compound, space group, method, result, measured
RbNa2PO4, I-42m, derived from HSE06 and from the Bethe-Salpeter equation (on r2SCAN's bands), lowest singlet excitation energy from the smallest HSE06 direct band gap less the exciton binding energy 5.03 eV, -
niobium zinc boride (NbZnB4), Immm, r2SCAN, total magnetic moment per atom 0.00 μ_B/atom, -
FeSbS, P21/c, r2SCAN, ρ 7.06 g cm⁻³; energy above the lowest-energy combination of other phases 114 meV/atom; cohesive energy of the solid 3.64 eV per atom, "density = 6.978 g/cm³ (gudmundite, 298 K, X-ray diffraction)"
sodium calcium zirconium oxide (Na2CaZrO4), P1, PBE0, total magnetic moment per atom 0.00 μ_B/atom, -
monoclinic potassium hexachlorotellurate(IV), -, r2SCAN+rVV10, E_form -1.52 eV per atom, -
Ba3Ge2C6H3, R3m, "phonons alone in PBEsol, at 300 K", 300 K mean free path of conduction electrons 19.9 nm, -
manganese cadmium phosphide (MnCd2P2), C2/m, r2SCAN+rVV10, maximum local moment m_max 4.34 μ_B; saturation magnetic polarisation Js 0.00 T; ferromagnetic stabilization energy relative to the lowest competing magnetic order -18 meV per magnetic atom, -
CaYCdIn, F-43m, r2SCAN, ρ 5.49 g cm⁻³; energy above the lowest-energy combination of other phases -2 meV/atom; cohesive energy of the solid 2.93 eV per atom; N(EF) 0.43 per eV per atom, -
zinc tungsten nitride (Zn3WN4), Pmn2_1, r2SCAN, ρ 7.43 g cm⁻³; energy above the lowest-energy combination of other phases -188 meV/atom; cohesive energy of the solid 4.36 eV per atom, -
Li3Sc(BO3)2, P1, r2SCAN, ρ 2.72 g cm⁻³; cohesive energy of the solid 5.96 eV per atom, -
strontium metaniobate, P-3, HSE06, calculated Eg (direct) 5.57 eV; ρ 4.73 g cm⁻³; energy above the lowest-energy combination of other phases 7 meV/atom, "SrNb2O6 (P21/c): band gap = 4.18 eV (powder, UV-vis diffuse reflectance absorption edge); SrNb2O6 (monoclinic, P21/c): density = 5.11 g/cm³ (298 K)"
Y2AsS, R-3m, PBEsol, "square-wire resistivity ρ (w = 8 nm, T = 300 K) 37.6 μΩ cm", -